According to GFN1-xTB (tight binding), a two-dimensional structure of S₂W (+0.5% uniaxial strain along a shortest lattice vector) (remark: without LO-TO splitting) has a highest optical phonon frequency at Γ of 449 cm⁻¹.

According to rigid-ion Morse (force field), Al₄CoMgO₈ in F4̄3m, #216 (remark: without LO-TO splitting) has a highest optical phonon frequency at Γ of 940 cm⁻¹.

According to MACE-MPA-0 (machine-learned potential), Ba₂HfO₆Pb in P4/mmm, #123 (remark: without LO-TO splitting) has a highest optical phonon frequency at Γ of 681 cm⁻¹.

According to DFT (PBE), CsCl-type LuHg in Pm-3m (remark: without LO-TO splitting) has a highest optical phonon frequency at Γ of 79 cm⁻¹.

At the MACE-MPA-0 (machine-learned potential) level, Al₁₂Ta in Im3̄, #204 (remark: without LO-TO splitting) shows a highest optical phonon frequency at Γ of 314 cm⁻¹.

According to SevenNet-0+D3(BJ) (machine-learned potential), rhombohedral LiNbO₃ in R3c, #161 (remark: without LO-TO splitting) has a highest optical phonon frequency at Γ of 847 cm⁻¹. As measured, LiNbO3 (R-3) has a highest zone-centre phonon of 738 cm⁻¹ (powder, Raman scattering).

According to DFT (PBE), BeP₂SSc₂ in P6̄m2, #187 (remark: without LO-TO splitting) has a highest optical phonon frequency at Γ of 907 cm⁻¹.

According to MACE-MPA-0 (machine-learned potential), C₂GaNb in P6₃mc, #186 (-1.5% biaxial strain in the (11-20) plane) (remark: doubtful: it relaxed to a cell whose proportions differ from the given one's by over 8%; without LO-TO splitting) has a highest optical phonon frequency at Γ of 581 cm⁻¹.

At the DFT (PBEsol) level, O₆PbSb₂ in R3, #146 (remark: without LO-TO splitting) shows a highest optical phonon frequency at Γ of 694 cm⁻¹.

According to SevenNet-0 (machine-learned potential), Co₂Fe₂Ni₃Pt in Pmm2, #25 (remark: without LO-TO splitting) has a highest optical phonon frequency at Γ of 238 cm⁻¹.

According to DFT (PBEsol), Al₇As₈Ga in P4̄m2, #115 (+3% biaxial strain in the (001) plane, other dimensions held) (remark: without LO-TO splitting) has a highest optical phonon frequency at Γ of 357 cm⁻¹.

According to RPBE, SnGe in F-43m (remark: without LO-TO splitting) has a highest optical phonon frequency at Γ of 212 cm⁻¹.